DFT results

With DFT-PBEsol, we obtain for Sm2BiO2 (space group No. 139) an a-axis length of 3.902 Å, a lattice parameter c of 13.81 Å, a ρ_calc of 8.557 g/cc, an average distance from each atom to its closest neighbor of 2.525 Å and a smallest interatomic separation of 2.254 Å. Experimentally, it has a = 3.953 Å (powder).
With BLYP, we obtain for a neutral native antimony interstitial in BaIrSbO6 (space group No. 149) (27 atoms/cell) a total spin moment ms of the cell of 1 Bohr magnetons and a largest atomic spin magnetic moment of 0.316 Bohr magnetons.
Calculations on VCrCl4I2 (space group No. 12) with optPBE-vdW (remark: not the ground state) yield a largest atomic spin magnetic moment of 2.863 Bohr magnetons.
Calculations on Pt2NiAl4 (space group No. 166) with SevenNet-0 (machine-learned potential) (remark: without LO-TO splitting) yield a maximum zone-center phonon frequency (no LO-TO splitting) of 273 cm⁻¹.
Calculations on Hf2ZrNi (space group No. 62) with DFT-r2SCAN yield an a-axis length of 5.966 Å, a lattice parameter b of 9.083 Å, a lattice parameter c of 5.772 Å, a ρ_calc of 10.76 g/cc, an average distance from each atom to its closest neighbor of 2.560 Å and a smallest interatomic separation of 2.537 Å.
Calculations on the (11-20) surface of LaNiCu2 (space group R3m) (8.2 Å film) with DFT-r2SCAN yield a work function of 3.43 eV.
Calculations on the (010) surface of VCr (space group Imma) (8.1 Å film) with DFT-r2SCAN yield a calculated bandgap of 0.00 eV.
Calculations on InAuSb2 (space group No. 156) with DFT-PBEsol yield an average DOS within approximately ±0.2 eV of the Fermi level of 0.533 states/eV per atom and an avg. Fermi velocity vF of 6.498 10⁵ m/s.
With PBEsol+D3, we obtain for In3Sn3GaBi (space group No. 25) (remark: doubtful: it includes the strain energy of another functional's geometry) a formation enthalpy of 0.01 eV per atom.
With rSCAN, we obtain for a (100)-oriented surface of RbSrSb (space group No. 129) (film 8.4 angstroms in thickness) (remark: doubtful: it includes the strain energy of another functional's geometry) a surface formation energy of 0.41 J/m2.
Calculations on Hf3S4Te2 (space group P-3m1) with DFT-r2SCAN yield an average DOS within approximately ±0.4 eV of the Fermi level of 0.192 states/eV per atom.
With DFT-HSE06, we obtain for the (11-20) surface of CdZn3Te4 (space group R3m) (8.7 Å film) a surface formation energy of 0.23 J/m2.
Calculations on a (010)-oriented surface of ordered Mg0.5Hg0.5S (space group No. 33) (film 4.1 angstroms in thickness) with HSE12s yield a calculated bandgap of 3.37 eV.
Calculations on a calcium substitutional on molybdenum in wolframite-type nickel(II) molybdate (space group No. 13) (25% Ca-doped) with B1WC (remark: not the ground state) yield a calculated max. energy gap near EF of 1.419 eV, a calculated electronic gap between occupied and empty levels of 1.419 eV, a total spin moment ms of the cell of 4 Bohr magnetons and a largest atomic spin magnetic moment of 0.936 Bohr magnetons. Experiment gives undoped NiMoO4 (P2/c) a band gap of 1.7 eV (polycrystal, 295 K, optical reflectance edge).
With HISS, we obtain for a 2D slab of TaMo2S6 a work function of 6.25 eV.
With DFT-HSE06, we obtain for a neutral zirconium vacancy defect (site 1 of 3) in Zr5Ru (space group No. 123) (24 atoms/cell) (remark: doubtful: the average over energy may be far from the value at the Fermi level itself, and can even change the other way) an average DOS within approximately ±0.4 eV of the Fermi level of 0.884 states/eV per atom.
Calculations on a (11-20)-oriented surface of AlB2-type hafnium diboride (space group No. 191) (film 6.3 angstroms in thickness) with MACE-MPA-0 (machine-learned potential) yield a surface formation energy of 2.99 J/m2.
With r2SCAN+rVV10, we obtain for W5Al2C3 (space group No. 166) (remark: doubtful: the cell's symmetry or starting geometry may have kept it from a lower structure) an average DOS within approximately ±0.4 eV of the Fermi level of 0.625 states/eV per atom.
With SevenNet-0 (machine-learned potential), we obtain for a neutral lanthanum vacancy defect in LaCoC (space group No. 131) (24-atom supercell, elemental reference states) an E_form of 4.36 eV.
With r2SCAN+D3(BJ), we obtain for the (110) surface of Ti4Nb3 (space group I4/mmm) (9.2 Å film) a work function of 4.60 eV.
With TM, we obtain for a (001)-oriented surface of Zr4Al (space group No. 87) (film 4.2 angstroms in thickness) a calculated bandgap of 0.00 eV.
Calculations on Ti2VSi2Ge (space group Cmmm) with PET-MAD-S 1.6 (machine-learned potential) yield a bulk modulus B0 of 133 GPa.
With rev-vdW-DF2, we obtain for NiFe (space group No. 141) (remark: doubtful: it includes the strain energy of another functional's geometry) a formation enthalpy of 0.00 eV per atom.
Calculations on a (110)-oriented surface of LiPdH (space group No. 123) (film 15.6 angstroms in thickness) with DFT-PBEsol yield a calculated bandgap of 0.00 eV.